Y2Co4In3 (space group P-3m1) was studied in DFT-LDA, where its electronic density of states near the Fermi level (within about 0.2 eV) equals 0.590 states/eV per atom, its spin polarization near the Fermi level equals 8.94 % and its highest spin magnetic moment among all atomic sites equals 1.076 Bohr magnetons. MnFe2PdNi2 (space group Pmmm) was studied in DFT (PBEsol) (remark: not the ground state), where its volume per atom equals 12 Å³/atom. Within optB88-vdW, C26H20N2O4Se4 (space group C2/c) is found to have a computed E_g of 1.0 eV. Within DFT (PBEsol), the titanium oxide TiO2 (space group P63/mmc, #194) (external pressure of 6 GPa) is found to have a static dielectric constant of 6. As measured, TiO2 (phase not stated) at ambient pressure has a static permittivity of 85 (ceramic, 298 K). Within GLLB-SC, Cd5SeTe4 (space group I-4, #82) is found to have an average electron effective mass of 0.09 m₀. the indium gallium antimonide In3Ga2Sb5 (space group I-4m2, #119) was studied in SevenNet-l3i5 (machine-learned potential), where its volume per atom equals 34 Å³/atom. Within rVV10, C20H8Br2Mn2O8S2 (space group P-1, #2) is found to have a shear modulus (VRH average) of 5.67 GPa, an isotropic Young's modulus in the Voigt–Reuss–Hill (VRH) scheme of 14.95 GPa and an isotropic Poisson ratio (VRH) of 0.320. intermetallic Mo4IrRhCo2 (space group P4/mmm, #123) was studied in HSEsol, where its electronic density of states near the Fermi level (within about 0.2 eV) equals 0.366 states/eV per atom, its shear modulus (VRH average) equals 163.7 GPa, its isotropic Young's modulus in the Voigt–Reuss–Hill (VRH) scheme equals 420.2 GPa, its elastic tensor component C11 equals 454.9 GPa, its elastic tensor component C12 equals 306.0 GPa and its elastic tensor component C13 equals 205.4 GPa. Within rev-vdW-DF2, SnP (space group Cmc21) is found to have a formation energy per atom of 0.0 eV/atom. Ni5Cu (space group P-6m2) was studied in vdW-DF2, where its electronic density of states near the Fermi level (within about 0.2 eV) equals 1.658 states/eV per atom, its spin polarization near the Fermi level equals -75.54 % and its highest spin magnetic moment among all atomic sites equals 0.575 Bohr magnetons. Within DFT (PBEsol), ThOF2 (space group Pmmn, #59) is found to have a formation energy per atom of -4.0 eV/atom. Experimentally, ThOF2 (phase not stated) has a formation enthalpy of -401 kcal/mol, or -4.35 eV/atom (298 K). vacancy-ordered double perovskite Cs2PtI6 (under biaxial strain of +1.5% in the (111) plane) was studied in DFT (PBEsol), where its volume per atom equals 41 Å³/atom. In the lab, unstrained Cs2PtI6 (Fm-3m) shows a volume of 40.73 Å³/atom (diffraction). Ta3Mo2CN4 (space group P3m1, #156) was studied in DFT (PBEsol), where its electronic density of states near the Fermi level (within about 0.2 eV) equals 0.232 states/eV per atom, its shear modulus (VRH average) equals 235.2 GPa, its isotropic Young's modulus in the Voigt–Reuss–Hill (VRH) scheme equals 580.1 GPa, its elastic tensor component C11 equals 662.4 GPa, its elastic tensor component C12 equals 195.9 GPa and its elastic tensor component C13 equals 184.3 GPa. Within rev-vdW-DF2+SOC, a sheet of H2CoO2 (spins parallel) is found to have an electronic density of states near the Fermi level (within about 0.4 eV) of 0.624 states/eV per atom, a highest spin magnetic moment among all atomic sites of 2.596 Bohr magnetons and a largest orbital moment magnitude on any atom of 0.256 Bohr magnetons. Al2PAs (space group P-4m2, #115) was studied in CHGNet 0.3.0 (machine-learned potential) (remark: without LO-TO splitting), where its highest Γ-point phonon frequency equals 322 cm-1. Within HSE06 hybrid DFT, Ag4Cl2IBr (space group C2, #5) is found to have a computed E_g of 2.6 eV. intermetallic Ta4Co7Ag (space group R-3m, #166) (-1% [1-100] uniaxial strain) was studied in r2SCAN meta-GGA, where its electronic density of states near the Fermi level (within about 0.4 eV) equals 1.048 states/eV per atom, its spin polarization near the Fermi level equals -1.79 %, its highest spin magnetic moment among all atomic sites equals 1.643 Bohr magnetons, its energy difference ΔE with respect to the unstrained lattice equals 0.828 meV per atom and its uniaxial stress (+ tensile, − compressive) equals -2.203 GPa. the magnesium titanium oxide Mg6TiO8 (space group Fm-3m, #225) (+1% [001] uniaxial strain) was studied in rigid-ion Morse (force field), where its energy difference ΔE with respect to the unstrained lattice equals 0.533 meV per atom and its uniaxial stress (+ tensile, − compressive) equals 1.632 GPa. Within r2SCAN meta-GGA, the vanadium selenide VSe (space group P63/mmc, #194) (+2.4% [1-100] uniaxial strain, lateral dimensions fixed) (remark: not the ground state) is found to have a mean nearest-neighbour (NN) spacing of 2.696 Å, a distance from selenium to the closest atom in its first coordination shell of 2.696 Å and a maximum first-shell bond length around selenium of 2.715 Å. Within CHGNet 0.3.0 (machine-learned potential), intermetallic UIr (space group P21/c, #14) (+3% [010] uniaxial strain) is found to have an energy difference ΔE with respect to the unstrained lattice of 1.708 meV per atom and a uniaxial stress (+ tensile, − compressive) of 0.804 GPa. Within DFT-LDA, Y3AsS3 (space group Cm, #8) (using the In3AsS3 cell parameters) (remark: doubtful) is found to have an average electron effective mass of 2.10 m₀. Sb2B3N5 (space group I-4m2, #119) was studied in DFT-LDA, where its electronic density of states near the Fermi level (within about 0.2 eV) equals 0.151 states/eV per atom. Within HSE06 hybrid DFT, intermetallic ZrPdGa (space group P63/mmc, #194) is found to have a lowest zone-center optical phonon frequency (negative if imaginary) of 86.01 cm-1. Within rev-vdW-DF2, NiCl3 (space group R-3) is found to have a volume per atom of 20 Å³/atom.